Crystal & Space group & System & measured & Functional & Remark & Cell volume per atom [A^3/atom] \\
\hline
orthorhombic C4H11NO2Te & Pmn21 & - & - & rVV10 & - & 9 \\
Ir2Bi2O7 pyrochlore & - & - & - & DFT (r2SCAN) & - & 13 \\
monoclinic ordered Hg0.5Zn0.5Se & Cm & under uniaxial strain of -0.75% in the [11-20] direction & - & Stillinger-Weber (force field) & - & 25 \\
tetragonal Ru2Zr2La & I4/mmm & - & - & BEEF-vdW & - & 23 \\
monoclinic NbLaBa2O6 & C2/m & under uniaxial strain of -3% in the [010] direction & unstrained NbLaBa2O6 (C2/m): volume 16.10 Å³/atom (diffraction) & DFT-PBEsol & - & 16 \\
monoclinic Hg4CdZnSe2Te4 & C2 & - & - & MACE-MPA-0+D3(BJ) (machine-learned potential) & doubtful: it relaxed to a cell whose proportions differ from the given one's by over 8% & 29 \\
monoclinic IrZrSr2O6 & C2/m & at p = 2 GPa & - & hybrid DFT (HSE06) & - & 13 \\
rhombohedral MgHg3CdTe5 & R3m & at p = 3 GPa & - & SevenNet-l3i5+D3(BJ) (machine-learned potential) & - & 32 \\
rhombohedral Cu2Se3 & R-3m & - & - & r2SCAN+D3(BJ) & - & 17 \\
Ba3Sr3Ir3Al2Ga & Cm & -0.8% uniaxial strain along [010] & - & HSEsol & - & 34 \\
triclinic ordered PtS1.5Te0.5 & P-1 & at p = 1 GPa & - & DFT (r2SCAN) & doubtful: it relaxed to a cell whose proportions differ from the given one's by over 8% & 21 \\
tetragonal BiAg3Se4 & I-42m & (001) biaxial strain, ε = -1.2% & - & vdW-DF-cx & - & 28 \\
CdLa5S8 & I-4 & - & - & r2SCAN+SOC & - & 24 \\
monoclinic AuS & P21/c & - & - & PET-MAD-S 1.6 (machine-learned potential) & - & 21 \\
tetragonal MnCu4Te4 & I-42m & - & - & DFT-PBEsol & - & 22 \\
cubic B4As3N & P-43m & - & - & DFT (r2SCAN) & - & 12 \\
monoclinic CoZn2 & C2/m & - & - & BEEF-vdW & - & 13 \\
TiCrFe2Ir2Al2 & P-4m2 & - & - & WC & not the ground state & 13 \\
monoclinic NiCoGeSi & Pm & - & - & DFT-PBEsol & - & 12 \\
orthorhombic Al5Sb3Se3 & Pmm2 & under uniaxial strain of +2.4% in the [010] direction & - & SevenNet-l3i5 (machine-learned potential) & - & 30 \\
hexagonal CuAuBa2As2 & P-6m2 & at p = 8 GPa & - & DFT (r2SCAN) & - & 24 \\
rhombohedral VMn2CoO6 & R3 & - & - & DFT-PBEsol & doubtful & 9 \\
trigonal CoFe2 & P-3m1 & (0001) biaxial strain, ε = +1.2% & - & MEAM (force field) & - & 12 \\
trigonal Sn3Pb3S4Se2 & P3m1 & under uniaxial strain of -3% in the [11-20] direction & - & DFT-PBEsol & - & 25 \\